Simulation summary

Compound & Space group & System & Method & Remark & Result & experimental value \\
\hline
MgCNi₃ & No. 221 & (001) in-plane biaxial strain of -1% & GGA-PBEsol & - & density 6.661 g/cm³; mean distance to the nearest neighbour 2.028 Å; shortest distance from C to its first shell of neighbours 1.867 Å; longest distance from C to its first shell of neighbours 1.899 Å; strain normal to the (001) plane 0.664 % & - \\
RbKTe & F-43m & - & GGA-PBEsol & doubtful & hole mass (harmonic mean over directions) 2.306 m_e & - \\
famatinite (Cu₃SbS₄) & - & at 8 GPa & GGA-PBE & - & volume 18.2 Å³/atom & Cu3SbS4 (I-42m) at ambient pressure: volume 19.55 Å³/atom (diffraction) \\
Al (aluminum) & - & - & EAM (force field) & - & volume 16.6 Å³/atom & volume 16.60 Å³/atom (diffraction) \\
GaAl₃As₄ & No. 115 & - & GLLB-SC & - & hole mass (harmonic mean over directions) 0.245 m_e & - \\
PdMgF6 & R-3 & - & GGA-PBEsol & without LO-TO splitting & top optical phonon 596 cm-1 & - \\
VFe2Al & Fm-3m & - & PET-OMAD-S (machine-learned potential) & - & longitudinal speed of sound in a polycrystal 7.506 km/s; transverse speed of sound in a polycrystal 4.297 km/s; elastic Debye temperature 635.0 K & - \\
YCu & No. 221 & - & r²SCAN & - & density of states within about 0.2 eV of the Fermi level 0.555 states/eV per atom; mean Fermi velocity 6.254 10⁵ m/s & - \\
WRuRhAl & No. 99 & - & GGA-PBE & - & density of states within about 0.2 eV of the Fermi level 0.611 states/eV per atom; mean Fermi velocity 5.107 10⁵ m/s & - \\
CuInTe₂ (copper indium telluride) & No. 122 & - & r²SCAN & - & calculated smallest direct gap 0.465 eV & band gap 0.97 eV (single crystal, 300 K, direct, n-type, In-annealed, optical absorption) \\
NaInO₂ (sodium indate) & No. 166 & - & TPSS & doubtful & hole mass (harmonic mean over directions) 1.797 m_e & - \\
NiAgCu₂ & No. 123 & - & GGA-PBEsol & - & phonon-limited resistivity at 300 K 3.2 μΩ cm & - \\
AlBN₂ & No. 160 & (112̄0) in-plane biaxial strain of -3% & GGA-PBEsol & - & volume 7.9 Å³/atom & - \\
rock-salt BaTe & Fm-3m & - & LDA & - & hole mass (harmonic mean over directions) 0.334 m_e & - \\
B11 ZrAg & No. 129 & - & GGA-PBE & - & volume 20.3 Å³/atom & volume 19.85 Å³/atom (diffraction) \\
alpha′-Ag₃In & - & (001) in-plane biaxial strain of -1% & GGA-PBEsol & - & resistivity times mean free path, ρλ (along c) 9.245 10⁻¹⁶ Ω m² & - \\